DFT results

At the PBE level, BaSrSb4O12 [P2/m] (+2.25% uniaxial strain parallel to [100]) shows a theoretical minimum vertical band gap of 2.972 eV.
According to RPBE, B2 CoFe [Pm-3m] (-2% uniaxial strain parallel to [110]) has a near-Fermi-level density of states (DOS, window half-width ≈ 0.2 eV) of 0.605 states/eV per atom, a Fermi velocity averaged over the Fermi surface of 3.887 10⁵ m/s, a spin polarization near EF of -50.81 %, a largest on-site spin moment of 2.880 Bohr magnetons, a strain energy Es of 3.756 meV per atom and a uniaxial stress (+ tensile, − compressive) of -5.985 GPa. In the lab, unstrained CoFe (Pm-3m) shows an ordered moment of 2.9 μB (for Fe, ordered alloy, neutron diffraction and magnetometer).
At the PBE level, pyrargyrite (Ag3SbS3) [R3c] (at p = 1.5 GPa) shows a lowest zone-center optical phonon frequency (negative if imaginary) of 17.78 cm^-1.
At the PBEsol level, CaSnO2S [P4/mmm] (remark: doubtful) shows a near-Fermi-level density of states (DOS, window half-width ≈ 0.2 eV) of 0.069 states/eV per atom.
At the PBEsol level, PdNiSi [P-62m] (+3% uniaxial strain parallel to [0001]) shows an a of 6.016 Å, a unit-cell edge length c of 3.548 Å, a crystal density of 8.654 g/cm^3, a mean nearest-neighbour (NN) spacing of 2.341 Å, a smallest first-neighbour distance of palladium of 2.425 Å and a longest Pd bond length in the first coordination shell of 2.765 Å.
According to PBE, Au3Zn3SnGe [Pm] (remark: doubtful: it includes the strain energy of another functional's geometry) has an E_form of -0.05 eV/atom.
At the LDA level, InBN2 [P3m1] (remark: doubtful: the gap is so narrow that the bands may be crossed or inverted) shows a theoretical minimum vertical band gap of 0.043 eV.
According to PBE, NbWO4 [Cmmm] (+2.4% biaxial strain in the (001) plane) has a near-Fermi-level density of states (DOS, window half-width ≈ 0.2 eV) of 0.510 states/eV per atom, a strain energy Es of 21.19 meV per atom and a ⟨σ∥⟩ (tension positive) of 11.85 GPa.
According to PBE, VSiC2 [P3m1] (collinear AFM, moments changing sign from one (10-10) plane to the next) has an average volume per atom of 11.1 Å³ per atom.
At the PET-OMat-S (machine-learned potential) level, PbZn4S5 [I4/mmm] shows a lowest zone-center optical phonon frequency (negative if imaginary) of -146.8 cm^-1.
According to PBEsol, beta-Ag3VO4 has an electron effective mass m* of 0.64 mₑ.
At the AM05 level, NaCaLaCl6 [P312] shows an E_form of -2.42 eV/atom.
According to PBEsol, cubic CsCdCl3 ((001) in-plane biaxial strain of -1.5%) has a strain energy Es of 3.145 meV per atom and a ⟨σ∥⟩ (tension positive) of -1.182 GPa.
At the PBE level, BaPbTi2O6 [I4mm] (remark: doubtful) shows a hole effective mass (harmonic mean over directions) of 1.552 mₑ.
At the PBE level, AgInAsCl [I2_12_12_1] ((001) in-plane biaxial strain of -1%) shows a strain energy Es of 0.872 meV per atom and a ⟨σ∥⟩ (tension positive) of -0.390 GPa.
At the r2SCAN level, rock-salt VC [Fm-3m] shows an average volume per atom of 8.9 Å³ per atom. In the lab, VC (Fm-3m) shows a volume of 9.14 Å³/atom (diffraction).
At the LDA level, HgZnBiI [P3m1] shows an average volume per atom of 33.2 Å³ per atom.
At the PBE+U level, Li3Fe4SnO8 [P-1] shows a largest on-site spin moment of 4.240 Bohr magnetons.
According to PW91, BaSrTi2O6 [Cm] (+0.5% uniaxial strain parallel to [100]) has a theoretical VBM–CBM gap of 2.07 eV. In the lab, Ba0.5Sr0.5TiO3 (alloy, Pm-3m) shows an optical gap of 3.05 eV (film, spin-coated at 5500 rpm on Si(100), annealed 850 C, reflectance Tauc plot).
At the PBEsol level, MgS [P6_3mc] shows an electron effective mass m* of 0.25 mₑ.
According to PBEsol, MgZn2O3 [C2/m] (-0.8% uniaxial strain parallel to [100]) has a theoretical VBM–CBM gap of 1.74 eV. Experiment gives MgZn2O3 (alloy, P63mc) a band gap of 3.99 eV (film, optical transmission).
According to LDA (VWN), Cu6GaPb [Pmm2] has a near-Fermi-level density of states (DOS, window half-width ≈ 0.2 eV) of 0.290 states/eV per atom.
At the PBE+U level, Ba3Rh2CrO9 [P6_3/mmc] shows an a of 5.753 Å and a unit-cell edge length c of 14.25 Å.
According to PET-OMAD-S (machine-learned potential), LaAu [Cmcm] (+4.5% shear, axes [100] and [001]) (remark: doubtful: it relaxed to a cell whose proportions differ from the given one's by over 8%) has a strain energy Es of 3.760 meV per atom and a shear stress τ of 1.024 GPa.
According to PBEsol, BiGaO3 [R-3c] has a hole effective mass (harmonic mean over directions) of 0.931 mₑ and a structural energy difference relative to the Pm-3m form of -111.7 meV per atom.
According to PET-OMAD-S (machine-learned potential), Ir11Ni [P-6m2] (at p = 2 GPa) has an average volume per atom of 13.7 Å³ per atom.
According to LDA, Ti2Ga2SnGe [P4mm] (-1% uniaxial strain along [110]) has a near-Fermi-level density of states (DOS, window half-width ≈ 0.2 eV) of 0.634 states/eV per atom.
According to RPBE+U, Cs2MoZnF6 [Fm-3m] has a total magnetic moment per atom of 0.20 μB/atom.
At the PBEsol level, TaNb3C4 [Pmm2] (on the lattice of TaNb3N4) shows a mean nearest-neighbour (NN) spacing of 2.177 Å and an average distance from the C site to its 6 nearest neighbors of 2.209 Å.
According to PBEsol, ReMoO6 [P4/mmm] (+1.6% biaxial strain in the (001) plane) has an average volume per atom of 13.9 Å³ per atom.
According to PBEsol, HfGe2SiO8 [Pmmm] (+1% uniaxial strain parallel to [001]) has an a of 2.905 Å, a unit-cell edge length b of 6.390 Å, a unit-cell edge length c of 6.452 Å, a crystal density of 6.652 g/cm^3, a mean nearest-neighbour (NN) spacing of 1.879 Å and a smallest first-neighbour distance of oxygen of 1.837 Å.
At the PBE level, In2GaAlS6 [Cm] shows a hole effective mass (harmonic mean over directions) of 1.046 mₑ.